At the PET-OMat-S (machine-learned potential) level, a neutral vacancy on the nitrogen sublattice (V_N) (site 1 of 4) in ordered Ge1.5Si1.5N4 (C2) (28-site supercell, all Δμ = 0 relative to the elemental phases) shows an E_f of 2.88 eV. According to LDA, ordered In0.5Al0.5N(1 0 0) surface (Pna21) (11.4 Å thick layer) has an electron affinity (EA) of 4.46 eV. At the PBE level, a neutral lithium-on-mercury antisite (Li_Hg) (14-fold site) in Hg2MgLi4Ge (R3m) (32-site supercell, all Δμ = 0 relative to the elemental phases) (remark: doubtful: it includes the strain energy of another functional's geometry) shows an E_f of 0.18 eV. At the PBEsol level, a neutral O vacancy in SbFeO3 (R3c) (30-atom cell) shows a mean outward NN displacement Δr around the defect of 0.133 Å and a largest host-atom relaxation distance of 0.353 Å. At the SevenNet-l3i5 (machine-learned potential) level, Fe2As (P4/nmm) shows a cell volume per atom of 12.8 Å^3/atom. In experiments on Fe2As (P4/nmm), the volume is 13.10 Å³/atom (diffraction). According to SevenNet-l3i5 (machine-learned potential), PtNi4La (Cmmm) has a ΔHf of -0.46 eV per atom. According to PBEsol, SnHfO4(0 1 0) surface (P21/c) (9.6 Å thick layer) has an electron affinity (EA) of 5.42 eV. At the PBE0@PBE level, wurtzite AlN (P63mc) shows a computed electronic band gap of 6.17 eV. When it is measured, the band gap is 6.1 eV (wurtzite, 0 K).